Formula & Symmetry & Method & Atomic volume [Å3/atom] & observed \\
\hline
cubic PtBaGe & No. 198 & PET-OMat-S (machine-learned potential) & 27.0 & volume 25.59 Å³/atom (diffraction) \\
rhombohedral SnTa$_2$TiC$_4$ & No. 160 & DFT-PBEsol & 11.3 & - \\